In experiments on InN (F-43m), the highest zone-centre phonon is 457 cm⁻¹ (film, Raman scattering).
Task: estimate the DFT-PBE result for InN (space group #216) (remark: without LO-TO splitting).
Answer: highest zone-center phonon 436 cm-1

Q: What does MACE-MPA-0+D3(BJ) (machine-learned potential) give for BiSb3SeTe5 (space group R3m)?
A: The formation energy is -0.20 eV/atom.

Task: estimate the AM05 result for Mg2Zn3O5 (space group #44).
Answer: formation energy -1.90 eV/atom

Q: What does DFT-PBEsol give for InGa2As2Sb (space group #156) (under biaxial strain of +3% in the (0001) plane)?
A: The energy relative to the unstrained cell is 16.55 meV/atom and the mean in-plane stress, positive in tension is 3.293 GPa.

Q: What does DFT-PBE give for an atomically thin sheet of WMoSe4 (uniaxial ΔL/L0 = +0.75% along the in-plane direction orthogonal to a shortest lattice vector)?
A: The calculated smallest direct gap is 1.431 eV.

Task: estimate the DFT-PBE result for W2MoO9 (space group #65) (under biaxial strain of +3% in the (001) plane).
Answer: calculated band gap 0.17 eV

Q: What does PET-OMat-S (machine-learned potential) give for NiCu3Al4 (space group #47)?
A: The volume is 12.9 Å³/atom.

Q: What does PBE+D3(BJ) give for TiNbS2Se2 (space group #187) (under an applied pressure of 1.5 GPa)?
A: The lattice constant a is 3.348 Å, the lattice constant c is 11.91 Å, the density is 5.214 g/cm³, the mean distance to the nearest neighbour is 2.501 Å and the mean distance from the Ti site to its 6 nearest neighbours is 2.530 Å.

Q: What does Stillinger-Weber (force field) give for HgZn5S3Se3 (space group #156) (remark: without LO-TO splitting)?
A: The highest zone-center phonon is 438 cm-1.

Q: What does MACE-MPA-0 (machine-learned potential) give for LiBi (space group P4/mmm) (+2.4% uniaxial strain along [100], other dimensions held)?
A: The lowest optical phonon at the zone centre (negative if imaginary) is 151.3 cm⁻¹.

Experiment gives SiC (P63mc) a hole mass of 1 m_e (6H, p-type, Hall measurements).
Q: What does PBEsol+D3(BJ) give for 6H-SiC?
A: The hole mass (harmonic mean over directions) is 0.612 m_e.

Task: estimate the DFT-PBE result for Ba2OI2 (space group #72) (remark: doubtful).
Answer: hole mass (harmonic mean over directions) 1.016 m_e

Q: What does DFT (r2SCAN) give for HgZnS2 (space group #8) (under biaxial strain of +0.8% in the (001) plane)?
A: The volume is 22.7 Å³/atom.

Q: What does PBE+U give for CsK2MnF7 (space group #127)?
A: The magnetic moment is 0.27 μB/atom.

Q: What does DFT (r2SCAN) give for gamma-GeTe (space group #62) (remark: doubtful: it includes the strain energy of another functional's geometry)?
A: The energy relative to the rocksalt structure is -4.13 meV/atom.

Q: What does LDA (VWN) give for VI2 (space group P-3m1)?
A: The calculated band gap is 0.62 eV.

Task: estimate the PET-OMat-S (machine-learned potential) result for TiCu (space group #187) (remark: without LO-TO splitting).
Answer: highest zone-center phonon 247 cm-1

Task: estimate the DFT-PBEsol result for In2Ga2N3As (space group #8).
Answer: calculated band gap 0.00 eV

Q: What does GFN1-xTB (tight binding) give for Ga4PAs3 (space group #38)?
A: The energy relative to the Pmm2 order is 0.135 meV/atom.

Task: estimate the MACE-MPA-0 (machine-learned potential) result for Ca2NdIn (space group #225).
Answer: volume 31.2 Å³/atom

Q: What does SevenNet-l3i5 (machine-learned potential) give for SnGeSi2O8 (space group #44) (under biaxial strain of -2% in the (001) plane)?
A: The volume is 9.3 Å³/atom.

Task: estimate the MACE-MPA-0 (machine-learned potential) result for Pb2ZrTiO6 (space group #99).
Answer: volume 14.3 Å³/atom

Q: What does DFT-PBEsol give for BaZrAl6 (space group #123)?
A: The volume is 20.1 Å³/atom.

Q: What does hybrid DFT (HSE06) give for an atomically thin sheet of GeSb2Te4 (ε_biax = +2% in plane)?
A: The calculated smallest direct gap is 0.615 eV.

Measurements on unstrained Si3N4 (P63/m) find a volume of 10.42 Å³/atom (diffraction).
Task: estimate the non-SCC DFTB (tight binding) result for β-Si3N4 (under biaxial strain of -2.4% in the (10-10) plane).
Answer: volume 10.2 Å³/atom

Task: estimate the PET-MAD-S 1.6+D3(BJ) (machine-learned potential) result for WO2 (space group #194).
Answer: elastic constant C44 12.69 GPa and Poisson's ratio (Hill average) 0.228

Q: What does MACE-MPA-0 (machine-learned potential) give for GaAl (space group #166)?
A: The bulk modulus is 71 GPa.

Task: estimate the HSE06@PBE result for NaZnHBr2 (space group Pmmm) (at 5 GPa).
Answer: calculated smallest direct gap 3.504 eV

Task: estimate the DFT-PBE result for MgGeN2 (space group #160).
Answer: bulk modulus 129 GPa

Task: estimate the DFT-PBE result for B27 TiSi (ε_[001] = -0.75%, uniaxial).
Answer: volume 14.8 Å³/atom

Q: What does DFT-PBEsol give for LaBiAl2O6 (space group #132) (under biaxial strain of -2% in the (001) plane)?
A: The calculated smallest direct gap is 2.896 eV.

Q: What does DFT-PBEsol give for ZrVCN (space group P4/mmm) (remark: doubtful)?
A: The elastic constant C13 is 118.2 GPa, the elastic constant C33 is 497.0 GPa, the elastic constant C44 is 145.4 GPa, the Poisson's ratio (Hill average) is 0.232, the longitudinal speed of sound in a polycrystal is 8.823 km/s and the transverse speed of sound in a polycrystal is 5.213 km/s.